Computed values

[r²SCAN] LuGeF7 [P2_1]: total magnetic moment per atom = 0.00 μ_B/atom
[r²SCAN] Hf3N [P6_3/mmc]: total magnetic moment per atom = 0.00 μ_B/atom
[r²SCAN] L21 Fe2MnSi: total magnetic moment per atom = 0.00 μ_B/atom [experiment: saturation moment per atom 0.525 μB (magnetization)]
[r²SCAN] Sc4Se4S [C2/m]: total magnetic moment per atom = 0.00 μ_B/atom
[r²SCAN] NaCa3Rh3H12 [R-3m]: total magnetic moment per atom = 0.00 μ_B/atom
[r²SCAN] CaPdSb [Pnma]: total magnetic moment per atom = 0.00 μ_B/atom
[r2SCAN+rVV10] BiSb2AsO6 [P21]: total magnetic moment per atom = 0.00 μ_B/atom
[r²SCAN] NiSiP2 [I-42d]: total magnetic moment per atom = 0.00 μ_B/atom